First-principles data

| Formula | Space group | experiment | Theory | Remark | Volume [Å³/atom] |
|---|---|---|---|---|---|
| PbAgSeF | P4/nmm, No. 129 | - | HSE06 | - | 20.4 |
| K2CdSbH | P21/m | - | LDA | - | 26.3 |
| MnScCsBr₆ | P312, No. 149 | - | PBEsol | - | 36.3 |
| Ni₂Cu₆Ru | Immm, No. 71 | - | PBEsol | - | 11.4 |
| SnGe₃C₄ | Cm, No. 8 | - | PET-OMat-S (machine-learned potential) | - | 18.3 |
| USeO₅ | P2₁/m, No. 11 | volume = 15.22 Å³/atom (diffraction) | r2SCAN+D3(BJ)-ATM | - | 15.2 |
| Rh₅Hf₄Sc | P4/mmm, No. 123 | - | r²SCAN | - | 17.1 |
| ZrMo2O8 | C2/m | ZrMo2O8 (C2/c): volume = 13.00 Å³/atom (diffraction) | OFR2 | doubtful: it relaxed to a cell whose proportions differ from the given one's by over 8% | 14.7 |
| Bi₅Ba₂As | Cm, No. 8 | - | r²SCAN | - | 36.9 |
| Ga₄PtY | Cmcm, No. 63 | - | PET-MAD-S 1.6 (machine-learned potential) | - | 18.1 |
| Mo₆W | I4/mmm, No. 139 | - | PBEsol | - | 15.4 |
| LiGaSe2 | I-42d | LiGaSe2 (Pna21): volume = 22.98 Å³/atom (diffraction) | HSE06 | - | 23.3 |
| In4AlP3Sb2 | I-4m2 | - | r2SCAN+D3(BJ)-ATM | - | 27.9 |
| Pt₄Co₂Fe₃ | C2/m, No. 12 | - | r²SCAN | - | 13.5 |
| Ni5S5O3 | Cm | - | PBEsol | - | 12.8 |
| GaZn₃La₄ | R3̄m, No. 166 | - | HSE06 | - | 27.0 |
| Mg3ZnCd2S3Se3 | Cm | - | HSE06 | - | 24.8 |
| CaNaClBr₂ | Cmcm, No. 63 | - | PBEsol | - | 27.1 |
| niobium(IV) oxide | P1̄, No. 2 | NbO2 (I41/a): volume = 11.71 Å³/atom (diffraction) | MACE-MPA-0 (machine-learned potential) | - | 13.3 |
| IrCo₃Mo₄ | Pmm2, No. 25 | - | PBEsol | - | 13.1 |
| CsRbCu2F6 | I422 | - | HSE06 | - | 16.3 |
| Mg₂BaPNO₈ | P3, No. 143 | - | PBEsol | - | 14.2 |
| RhNb₂ | I4/mcm, No. 140 | - | PBEsol | - | 16.7 |
| KAg3ZrS4 | P-43m | - | PBEsol | - | 26.1 |
| perovskite rubidium manganese trifluoride | Pm3̄m, No. 221 | - | PBEsol | not the ground state | 15.1 |
| ScLaO₂Se | Cmcm, No. 63 | - | HSE06 | - | 18.0 |
| fcc cobalt metal | - | volume = 11.17 Å³/atom (diffraction) | r²SCAN | - | 10.8 |
| Ga₂Pt₂Ca | I4/mmm, No. 139 | - | PET-OMat-S (machine-learned potential) | - | 19.7 |
| AlNi₂Sc | Fm3̄m, No. 225 | - | r2SCAN+rVV10 | - | 13.4 |
| GaZnBa | P6₃/mmc, No. 194 | - | r²SCAN | - | 28.7 |
| InCuLu | P6̄2m, No. 189 | - | r2SCAN+D3(BJ)-ATM | - | 19.6 |
| Cd₄ZnSeS₄ | P1, No. 1 | - | r²SCAN | - | 24.8 |